{"compound": "C15 Ir2Ca", "method": "DFT-PBEsol", "density [g/cm³]": 13.42, "mean distance to the nearest neighbour [Å]": 2.801, "lattice constant a [Å]": 7.491, "mean distance from the Ca site to its 16 nearest neighbours [Å]": 3.140, "measured": "a = 7.545 Å (powder)"}
{"compound": "Nb3WO8 (niobium tungsten oxide)", "space_group": "C2/m", "method": "SevenNet-0 (machine-learned potential)", "remark": "doubtful: it relaxed to a cell whose proportions differ from the given one's by over 8%; without LO-TO splitting", "top optical phonon [cm⁻¹]": 494}
{"compound": "In3AsSb2", "space_group": "Imm2", "method": "PET-MAD-S 1.6 (machine-learned potential)", "lowest optical phonon at the zone centre (negative if imaginary) [cm⁻¹]": 45.57}
{"compound": "Sc4InN5 (scandium indium nitride)", "space_group": "R-3m", "system": "[11-20] axis strained by +1.5%, remaining dimensions unchanged", "method": "DFT-PBEsol", "remark": "doubtful", "mean electron mass [electron masses]": 0.36}
{"compound": "MoReB2 (molybdenum rhenium boride)", "space_group": "I41md", "method": "DFT-PBE", "density [g/cm³]": 12.26, "mean distance to the nearest neighbour [Å]": 2.093, "lattice constant a [Å]": 3.115, "lattice constant c [Å]": 16.96, "mean distance from the Re site to its 6 nearest neighbours [Å]": 2.310}
{"compound": "InGa2BN4", "space_group": "Cm", "method": "DFT-PBE", "remark": "doubtful: it includes the strain energy of another functional's geometry", "energy of formation [eV per atom]": -0.1}
{"compound": "TiCo6Ge6 (titanium cobalt germanide)", "space_group": "P6/mmm", "method": "DFT-r2SCAN", "density of states within about 0.4 eV of the Fermi level [states/eV per atom]": 0.626}
{"compound": "Sr2TiCrO6 (strontium titanium chromium oxide)", "space_group": "P4/mmm", "method": "DFT-HSE06", "largest spin moment on one atom [μB]": 1.788}
{"compound": "Au3In4Sn2", "space_group": "P-3m1", "system": "+2.25% uniaxial strain along [0001]", "method": "DFT-PBEsol", "volume [Å³ per atom]": 24}
{"compound": "SnPbSTe", "space_group": "Pmm2", "system": "+1.5% equibiaxial strain in (001)", "method": "DFT-PBE", "energy relative to the unstrained cell [meV/atom]": 3.240, "mean in-plane stress, positive in tension [GPa]": 1.074}
{"compound": "SnZn2GeO6", "space_group": "C2/m", "method": "DFT-PBE", "calculated smallest direct gap [eV]": 1.566}
{"compound": "Ag3Fe3CrO8 (silver iron chromium oxide)", "space_group": "C2/m", "method": "PBE+U", "lattice constant a [Å]": 10.60, "lattice constant b [Å]": 6.072, "lattice constant c [Å]": 7.211, "β of the conventional cell [°]": 120.3}